Computed values

| Crystal | Symmetry | System | Method | Remark | Computed band gap [eV] | experiment |
|---|---|---|---|---|---|---|
| Al<sub>2</sub>Ni<sub>2</sub>Co | - | slab model of the (001) surface, about 7 Å thick (on the ordered crystal's own axes) | HSE12s | - | 0.00 | - |
| Cu<sub>2</sub>PbO<sub>2</sub> | I4<sub>1</sub>/amd | - | hybrid DFT (HSE06) | - | 1.71 | Cu2PbO2 (C2/c): band gap = 1.7 eV (powder, optical measurement) |
| InBi<sub>2</sub>SbTe<sub>6</sub> | Imm2 | - | DFT-PBEsol | - | 0.00 | - |
| SnGe<sub>4</sub>C | I-4m2 | - | HISS | - | 0.00 | - |
| AlCuMg<sub>2</sub>(110) surface | P4mm | 6.4 Å film | hybrid DFT (HSE06) | - | 0.00 | - |
| NiAl2 | C2/m | (100) surface, 6.4 Å film | DFT (LDA) | - | 0.00 | - |
| Hf4MnRh3 | P4/mmm | - | HISS | - | 0.00 | - |
| NiCu<sub>2</sub>O<sub>3</sub>(010) surface | Pmmn | 4.7 Å film | DFT (r2SCAN) | not the ground state | 0.00 | - |
| NaAcPb2Se2S2 | Imm2 | - | DFT-PBEsol | - | 1.02 | - |
| Ga6PSb4As | C2 | - | hybrid DFT (HSE06) | - | 0.76 | - |
| Sn<sub>4</sub>MoS<sub>10</sub> | C2/m | - | HISS | doubtful | 0.84 | - |
| Al<sub>5</sub>Pd<sub>4</sub>Mn | P4/mmm | - | hybrid DFT (HSE06) | - | 0.00 | - |
| SnTi<sub>4</sub>PN<sub>2</sub> | P-6m2 | - | vdW-DF3-opt2 | - | 0.00 | - |
| AlPdSr<sub>2</sub>(11-20) surface | R3m | 8.7 Å film | HSE03 | - | 0.00 | - |
| L12 AlPt<sub>3</sub>(311) surface | - | 4.7 Å film | DFT (r2SCAN) | - | 0.00 | - |
| PtFr<sub>2</sub>H<sub>2</sub>(100) surface | I4/mmm | 8.8 Å film | hybrid DFT (HSE06) | - | 1.02 | - |
| Sc6ZnTe2 | P-62m | (10-10) surface, 13.3 Å film | HISS | - | 0.00 | - |
| PtNi2 | - | (001) film, about 11 Å thick, with Fe for the outermost Ni | DFT (r2SCAN) | - | 0.00 | - |
| MgTl2SiTe4 | I-42m, tetragonal | (100) facet, 8.3 Å film | TM | - | 1.06 | - |
| PtZrSi(10-10) surface | P6<sub>3</sub>mc | 7.3 Å film | HSE12s | - | 0.00 | - |
| Hf2TiPd2Ni2As4 | Pm | - | mBJ | - | 0.00 | - |
| ScPo(11-20) surface | P6<sub>3</sub>/mmc | 6.0 Å film | r²SCAN+D3(BJ) | - | 0.00 | - |
| ZnLaPO(101) surface | P4/nmm | 10.9 Å film | DFT-PBEsol | - | 0.96 | bulk ZnLaPO (P4/nmm): band gap = 1.5 eV (approximate) |
| MgAu2AgAl2 | P-3m1 | - | HSE12 | - | 0.00 | - |
| IrAsTe | Pca21 | (010) surface, 6.2 Å film | rev-vdW-DF2 | - | 0.77 | - |
| Ag<sub>2</sub>TeSO<sub>6</sub> | Cm | - | HSE06+D3(BJ) | - | 0.00 | - |
| C<sub>4</sub>N<sub>2</sub>H<sub>12</sub>Br | P2<sub>1</sub>/c | - | DFT-PBEsol | - | 4.78 | - |
| PdMg<sub>2</sub> | I4/mcm | - | hybrid DFT (HSE06) | - | 0.00 | - |
| PdRhBaSb<sub>2</sub>(100) surface | P4/nmm | 4.7 Å film | r²SCAN+D3(BJ)+SOC | - | 0.00 | - |
| AlGaAsSb | P2/m | - | vdW-DF-C09 | - | 0.00 | - |
| InSbTe2 | R3m | - | vdW-DF-cx | - | 0.00 | - |
| SnCdPb<sub>3</sub>Te<sub>5</sub>(010) surface | Cm | 9.0 Å film | HISS | - | 1.51 | - |